Crystal & Space group & System & Method & Remark & Result & experiment \\
\hline
Mg$_{6}$AuBi$_{2}$ intermetallic & P$\bar{6}$2m, no. 189 & (10$\bar{1}$0) surface, 13.2 Å film & r²SCAN & - & E$_{surf}$ 0.4 J m-2 & - \\
H4CrO2Cl2 & C2/m & - & DD-RSH-CAM & not the ground state & theoretical largest gap near E$_{F}$ 6.568 eV; theoretical E$_{LUMO}$ − E$_{HOMO}$ 6.568 eV; maximum atom-resolved spin moment 3.763 Bohr magnetons & - \\
wolframite-type TaGaO$_{4}$ & - & - & r²SCAN & - & average electron effective mass 0.92 m₀ & - \\
BaLiCuAs$_{2}$ (barium lithium copper arsenide) & P4/nmm, no. 129 & - & GGA-PBEsol & - & DOS near E$_{F}$ (about ±0.4 eV) 0.377 states/eV per atom & - \\
PdNiAu$_{6}$ intermetallic & I4/mmm, no. 139 & - & r²SCAN & - & DOS near E$_{F}$ (about ±0.2 eV) 0.448 states/eV per atom; arithmetic mean of the Voigt and Reuss shear moduli 22.83 GPa; isotropic Young's modulus in the Voigt–Reuss–Hill (VRH) scheme 65.42 GPa; elastic tensor component C$_{11}$ 191.0 GPa; elastic tensor component C$_{12}$ 132.2 GPa; elastic tensor component C$_{13}$ 159.6 GPa & - \\
In$_{6}$P$_{2}$As$_{3}$Sb & P1, no. 1 & v$_\text{In}^{0}$ (site 3 of 6), 24-atom cell & GGA-PBEsol & - & theoretical E$_{LUMO}$ − E$_{HOMO}$ 0.000 eV & - \\
PtNi$_{2}$Ag$_{3}$O$_{6}$ (platinum nickel silver oxide) & C2/m, no. 12 & - & mBEEF & - & DOS near E$_{F}$ (about ±0.4 eV) 0.324 states/eV per atom; spin polarization near E$_{F}$ 92.43 %; maximum atom-resolved spin moment 1.379 Bohr magnetons & - \\
AlB2-type HfB2 & P6/mmm & Ta substituting for Hf, 1 in 8 & LDA & - & DOS near E$_{F}$ (about ±0.4 eV) 0.138 states/eV per atom & - \\
NiAg$_{8}$ intermetallic & I4/mmm, no. 139 & - & rVV10 & - & DOS near E$_{F}$ (about ±0.4 eV) 0.426 states/eV per atom & - \\
La$_{2}$LuScO$_{6}$ (lanthanum lutetium scandium oxide) & P3m1, no. 156 & (11$\bar{2}$0) surface, 5.6 Å film & GGA-PBEsol & - & E$_{surf}$ 1.1 J m-2 & - \\
MgMnPd6 & I4mm & (100) surface, 7.8 Å film & r²SCAN & doubtful: it includes the strain energy of another functional's geometry & E$_{surf}$ 1.6 J m-2 & - \\
SrPd$_{2}$As$_{4}$ (strontium palladium arsenide) & I4/mmm, no. 139 & - & HSE & - & elastic tensor component C$_{33}$ 119.3 GPa; elastic tensor component C$_{44}$ 11.12 GPa; maximum phonon frequency at Γ (simulation cell) 288.5 cm⁻¹; Voigt-Reuss-Hill Poisson ratio ν$_{VRH}$ 0.381; speed of sound (longitudinal, polycrystalline) 4.107 km/s; speed of sound (shear waves, polycrystal) 1.801 km/s & - \\
orthorhombic PbO & - & Pd$_\text{Pb}$, 1 in 16 & r2SCAN+rVV10 & - & ΔE$_{sub}$ 2.7 eV & - \\
MgSn5Te6 & C2/m & (010) surface, 6.6 Å film & HSE & doubtful: it includes the strain energy of another functional's geometry & E$_{surf}$ 0.4 J m-2 & - \\
Ta$_{15}$W intermetallic & Pm$\bar{3}$m, no. 221 & Zr$_\text{Ta}$ (site 1 of 4), 1 in 30 & HSE & - & DOS near E$_{F}$ (about ±0.4 eV) 1.059 states/eV per atom & - \\
Be$_{3}$Ba$_{3}$As$_{2}$PH$_{3}$ & R3, no. 146 & - & GGA-PBEsol & - & V/N 18 Å³/atom & - \\
Ba$_{7}$Sr$_{4}$Ca intermetallic & P$\bar{3}$m1, no. 164 & - & r²SCAN & - & unit-cell edge length a 6.962 Å; cell length c 17.05 Å; volumetric mass density 3.136 g/cc; average distance from each atom to its closest neighbor 4.217 Å; minimum nearest-neighbour distance 4.190 Å & - \\
CsRbIn2O2 & Cm & (010) surface, 5.3 Å film & GGA-PBEsol & doubtful: the cells may differ in a second way, such as a distortion that only some of them made, so their differences needn't come from the stated change & ionisation energy 2.9 eV & - \\
Fr$_{2}$Se$_{3}$ (francium selenide) & Cmc2$_{1}$, no. 36 & (110) surface, 6.5 Å film & TASK & - & ionisation energy 3.6 eV & - \\
SnSi$_{5}$C$_{2}$Ge$_{4}$ & P1, no. 1 & v$_\text{Ge}^{0}$ (site 2 of 4), 24-atom cell, from the pure elements & PET-OMat-S (machine-learned potential) & - & formation energy -0.4 eV & - \\
AgInSe$_{2}$ (silver indium selenide) & R$\bar{3}$m, no. 166 & As$_\text{Ag}$, 1 in 13 & r²SCAN & - & ΔE$_{sub}$ 0.6 eV & - \\
Mg$_{2}$Sc$_{2}$Ag$_{3}$Zn intermetallic & P$\bar{4}$m2, no. 115 & - & HSE & - & DOS near E$_{F}$ (about ±0.4 eV) 0.490 states/eV per atom; arithmetic mean of the Voigt and Reuss shear moduli 32.42 GPa; isotropic Young's modulus in the Voigt–Reuss–Hill (VRH) scheme 84.76 GPa; elastic tensor component C$_{11}$ 128.8 GPa; elastic tensor component C$_{12}$ 29.10 GPa; elastic tensor component C$_{13}$ 61.62 GPa & - \\
Cu$_{2}$Al$_{3}$ intermetallic & P$\bar{3}$m1, no. 164 & Nb$_\text{Al}$ (11-fold site), 1 in 18 & r²SCAN & - & unit-cell edge length a 4.122 Å; cell length c 5.013 Å; average nearest-neighbor distance at the 11-coordinate dopant site 2.746 Å; relative change in volume per atom 1.404 % & - \\
In3Se2S2 & C2/m & (001) surface, 6.6 Å film & MS-B86bl & - & theoretical band gap E$_{g}$ 0.0 eV & - \\
Nb3Mo13 & Pm-3m & - & GGA-PBEsol & - & bulk modulus K 263 GPa & - \\
Cr$_{2}$AlInSe$_{6}$ (chromium aluminum indium selenide) & Cm, no. 8 & - & rev-vdW-DF2 & - & total magnetic moment per atom 0.6 μB/atom & - \\
Hf$_{2}$Pt$_{9}$Zn intermetallic & P4/mmm, no. 123 & Zr$_\text{Hf}$, 1 in 8 & r²SCAN & - & ΔE$_{sub}$ 0.1 eV & - \\
SrGa$_{2}$Al intermetallic & Pnma, no. 62 & (110) surface, 9.1 Å film & HSE & - & theoretical band gap E$_{g}$ 0.0 eV & - \\
B19 AuTi & Pmma, no. 51 & - & HSE12s & - & DOS near E$_{F}$ (about ±0.2 eV) 0.530 states/eV per atom; spin polarization near E$_{F}$ -16.00 %; maximum atom-resolved spin moment 1.212 Bohr magnetons & ordered moment 0.15 μB (orthorhombic Pmma, for Ti, neutron diffraction) \\
InAl$_{3}$O$_{6}$ (indium aluminum oxide) & Cm, no. 8 & - & MACE-MPA-0 (machine-learned potential) & - & maximum phonon frequency at Γ (simulation cell) 826.0 cm⁻¹ & - \\
V$_{2}$Mo$_{5}$ intermetallic & C2/m, no. 12 & (100) surface, 9.6 Å film & LDA & - & DOS near E$_{F}$ (about ±0.2 eV) 0.934 states/eV per atom & - \\
Ti$_{2}$ZrMoC$_{4}$ (titanium zirconium molybdenum carbide) & R3m, no. 160 & Lu$_\text{Zr}$, 1 in 4 & OFR2 & - & ΔE$_{sub}$ 0.7 eV & - \\